First-principles data

1. orthorhombic AlCuTi$_2$ (space group Amm2): PBEsol Poisson's ratio ν$_H$ in the Hill approximation 0.307, aggregate compressional wave velocity V$_P$ 6.284 km/s, transverse sound velocity v$_t$ of the polycrystalline aggregate 3.318 km/s, Debye temperature from elastic constants 445.9 K
2. pyrite-type Bi$_2$Pt: HSE06 computed energy band gap 0.0 eV; vs observed: band gap 0 eV (a metal, no gap)
3. 4H-SnS2 (space group P63mc): LDA computed energy band gap 0.9 eV; vs observed: band gap 2.22 eV (4-layer polytype, optical absorption)
4. trigonal MoZr$_2$TiN$_4$ (space group P3m1): MS-B86bl net magnetization 0.2 μB per atom
5. trigonal NbTa$_2$K$_3$O$_9$ (space group P$\bar{3}$m1): MACE-MPA-0 (machine-learned potential) incompressibility 170 GPa
6. rhombohedral ZnPb$_3$S$_2$Se$_2$ (space group R3m), in the unit cell of Pb$_3$CdS$_2$Se$_2$: r²SCAN lowest ω$_{opt}$(Γ) (< 0 if imaginary) -39.06 1/cm
7. tetragonal CuNiTaSi$_2$ (space group I$\bar{4}$m2): SG4 (remark: without LO-TO splitting) highest phonon wavenumber at q = 0 (without LO–TO splitting) 579 1/cm
8. tetragonal HgPtTi (space group P4/nmm): r²SCAN computed energy band gap 0.0 eV
9. trigonal Na$_2$K$_3$RbSb$_2$ (space group P3m1): MACE-MPA-0 (machine-learned potential) incompressibility 13 GPa
10. tetragonal ordered Ge$_{0.25}$Si$_{0.75}$ (space group P$\bar{4}$m2), under biaxial strain of +1.5% in the (001) plane: GFN1-xTB (tight binding) volume per atom 23 Å³ per atom
11. BaAl2S4 (space group I422): G0W0+BSE 589 nm refractive index with excitonic contributions included 2.156
12. orthorhombic PtIrRuV (space group Pmmm): WC (remark: doubtful: it includes the strain energy of another functional's geometry) ΔE$_f$ -0.4 eV/atom
13. rhombohedral TiAg$_3$F$_7$ (space group R3m), -1% [11$\bar{2}$0] uniaxial strain: r²SCAN computed direct gap E$_g$,dir 2.041 eV
14. Ba3In2As4 (space group C2/c): r²SCAN mean interatomic distance between arsenic and its 2 nearest neighbouring atoms 2.697 Å
15. CsCaCO3F (space group P-6m2): SevenNet-0 (machine-learned potential) volume per atom 17 Å³ per atom; vs observed: CsCaCO3F (P-62m): volume 16.19 Å³/atom (293 K, diffraction)
16. monoclinic Y4BNS2 (space group P2/m): PET-OMat-S (machine-learned potential) G$_{VRH}$ 66.99 GPa, Young's modulus E in the Hill approximation 163.6 GPa, Poisson's ratio ν$_H$ in the Hill approximation 0.221, aggregate compressional wave velocity V$_P$ 6.219 km/s, transverse sound velocity v$_t$ of the polycrystalline aggregate 3.721 km/s, Debye temperature from elastic constants 458.8 K